Computed values

## B3N2As (P3m1)
DFT-r2SCAN results
volume per atom: 8 A^3/atom

## Er2Ba2O5 (C2/m), +0.75% biaxial strain in the (010) plane
rigid-ion Morse (force field) results
volume per atom: 17 A^3/atom

## CdCsSb (P6_3/mmc)
DFT-HSE06 results
volume per atom: 41 A^3/atom

## InHg2CuS4 (Cm)
DFT-r2SCAN results
volume per atom: 24 A^3/atom

## MnMgC2O6 (R-3), -1.5% biaxial strain in the (10-10) plane
PET-OMat-S (machine-learned potential) results
volume per atom: 10 A^3/atom

## BiScS (P4/nmm)
DFT-PBEsol results
volume per atom: 23 A^3/atom

## tetragonal GeP
DFT-PBEsol results
volume per atom: 17 A^3/atom
lab value: GeP (C2/m): volume 20.75 Å³/atom (90 K, diffraction)

## Ge2Sn4Se5Te (P3m1)
optB88-vdW results
volume per atom: 27 A^3/atom

## cubic diamond (C)
PET-OMAD-S (machine-learned potential) results
volume per atom: 6 A^3/atom
lab value: volume 5.67 Å³/atom (293 K, diffraction)

## ScSe (P-6m2)
optB88-vdW results
volume per atom: 21 A^3/atom
lab value: ScSe (Fm-3m): volume 20.09 Å³/atom (diffraction)

## Sn2PtCaSi (I4mm)
DFT-r2SCAN results
volume per atom: 23 A^3/atom

## Mg2HgZn2Te5 (R3m)
DFT-r2SCAN results
volume per atom: 32 A^3/atom

## CoMgSb (F-43m)
HISS results
volume per atom: 18 A^3/atom

## Ag2InGaSe2Te2 (C2)
DFT-r2SCAN results
volume per atom: 29 A^3/atom

## TaCa2N3 (C2/c)
DFT-HSE06 results
volume per atom: 15 A^3/atom

## La2AgSn3 (Cm)
DFT-PBEsol results
volume per atom: 26 A^3/atom

## AlV2 (I4/mmm)
HSEsol results
volume per atom: 14 A^3/atom

## AlHgAgTe3 (Cm)
PET-OMat-S+D3(BJ) (machine-learned potential) results
volume per atom: 32 A^3/atom

## Al2GaCuIr2Ti3 (Amm2)
DFT-r2SCAN results
volume per atom: 15 A^3/atom

## Rh4Fe3Ge (P4/mmm), at 8 GPa
DFT-PBEsol results
volume per atom: 13 A^3/atom

## AuTi3 (I4/mmm)
OFR2 results
volume per atom: 16 A^3/atom
lab value: AuTi3 (Pm-3m): volume 17.83 Å³/atom (diffraction)

## InO (I4/mmm), -1% biaxial strain in the (001) plane
DFT-r2SCAN results
volume per atom: 18 A^3/atom

## CdSbS2Br (C2/m)
DFT (LDA) results
volume per atom: 23 A^3/atom
lab value: volume 24.56 Å³/atom (293 K, diffraction)

## gamma-MoC, -2% biaxial strain in the (0001) plane
DFT-PBEsol results
volume per atom: 10 A^3/atom